First-principles data

crystal & space group & case & functional & remark & highest-frequency Γ mode without LO–TO splitting [1/cm] & lab value \\
\hline
ZrSi2CGe2 & P3m1 & - & PET-OMat-S (machine-learned potential) & without LO-TO splitting & 688 & - \\
β′-CuZn & - & - & LDA & without LO-TO splitting & 216 & - \\
intermetallic AgCu2Ga & F-43m & - & PBEsol & without LO-TO splitting & 191 & - \\
ZnCl2 & - & sheet, -2% biaxial strain in its plane & PET-MAD-S 1.6 (machine-learned potential) & without LO-TO splitting & 279 & - \\
zinc-blende ZnS & F-43m & external pressure of 3 GPa & PBEsol & without LO-TO splitting & 297 & ZnS (F-43m) at ambient pressure: highest zone-centre phonon = 276.9 cm⁻¹ (inelastic neutron scattering at room temperature) \\
zinc-blende gallium phosphide & - & under biaxial strain of +1.6% in the (001) plane & MACE-MPA-0 (machine-learned potential) & without LO-TO splitting & 326 & unstrained GaP (F-43m): highest zone-centre phonon = 364.2 cm⁻¹ (far-infrared ellipsometry) \\
Ga3Al3NSb5 & Pmm2 & - & PET-OMAD-S (machine-learned potential) & without LO-TO splitting & 353 & - \\
In5N2Sb3 & I-4m2 & - & SevenNet-0 (machine-learned potential) & doubtful: it relaxed to a cell whose proportions differ from the given one's by over 8%; without LO-TO splitting & 360 & - \\
ordered CuIn0.5Al0.5O2 & P-3m1 & - & MACE-MPA-0 (machine-learned potential) & without LO-TO splitting & 711 & - \\
sodium mercury phosphide NaHgP & P6_3mc & - & r2SCAN+D3(BJ) & without LO-TO splitting & 233 & - \\
intermetallic FeAg3 & Pmm2 & - & PET-OMat-S (machine-learned potential) & without LO-TO splitting & 181 & - \\
intermetallic VFe2Al & Fm-3m & - & LDA & without LO-TO splitting & 397 & - \\
CuScF2Cl2 & P4mm & - & LDA & doubtful; without LO-TO splitting & 531 & - \\
intermetallic LiCaPb2 & F-43m & at the lattice parameters of LiCaIn2 & RPBE & without LO-TO splitting & 256 & - \\
lanthanum aluminum scandium oxide LaAl2ScO6 & P3m1 & - & MACE-MPA-0 (machine-learned potential) & without LO-TO splitting & 697 & - \\
calcium nitride chloride & R-3m & uniaxially strained by -2% along [0001] & PBEsol & without LO-TO splitting & 429 & - \\
lanthanum nickel mercury silicide LaNiHgSi & Cmmm & - & SevenNet-0 (machine-learned potential) & without LO-TO splitting & 380 & - \\
tetragonal WO3 & P4/ncc & - & PET-MAD-S 1.6 (machine-learned potential) & without LO-TO splitting & 1026 & - \\
Hg2Zn2S3Se & P3m1 & - & PBEsol & without LO-TO splitting & 320 & - \\
CaSO4 & F-43m & +1% uniaxial strain along [001], other dimensions held & MACE-MPA-0+D3(BJ) (machine-learned potential) & without LO-TO splitting & 1059 & unstrained CaSO4 (Cmcm): highest zone-centre phonon = 1160 cm⁻¹ (Raman) \\
ordered HgS0.5Te0.5 & P3m1 & uniaxially strained by -1% along [0001] & PET-OMat-S (machine-learned potential) & without LO-TO splitting & 223 & - \\
CdHgTe2 & P-4m2 & +1% biaxial strain in the (100) plane & PBEsol & without LO-TO splitting & 144 & - \\
scandium oxysulfide & I4/mmm & - & PBE & without LO-TO splitting & 606 & - \\
FeCoPdNi & Pmmm & - & EAM (force field) & without LO-TO splitting & 268 & - \\
potassium lanthanum tin oxide KLaSn2O6 & P4/mmm & - & SevenNet-0+D3(BJ) (machine-learned potential) & without LO-TO splitting & 741 & - \\
ordered PbHf0.5Ti0.5O3 & Pmm2 & - & PBE & without LO-TO splitting & 702 & - \\
RuNiSi2 & Pmn21 & - & MACE-MPA-0 (machine-learned potential) & without LO-TO splitting & 424 & - \\
Ba2HfPbO6 & P4/mmm & +3% biaxial strain in the (001) plane & PBE & without LO-TO splitting & 696 & - \\
Cs4Si3Te3 & Fmm2 & - & PET-OMAD-S (machine-learned potential) & without LO-TO splitting & 412 & - \\
CaGa2Si2O8 & P-3c1 & - & MACE-MPA-0 (machine-learned potential) & without LO-TO splitting & 1145 & - \\
B19′ NiTi & - & under biaxial strain of -1.5% in the (010) plane & r2SCAN & without LO-TO splitting & 264 & - \\
Bi2Te2S & R-3m & +3.6% biaxial strain in the (0001) plane, other dimensions held & PET-OMAD-S+D3(BJ) (machine-learned potential) & without LO-TO splitting & 190 & - \\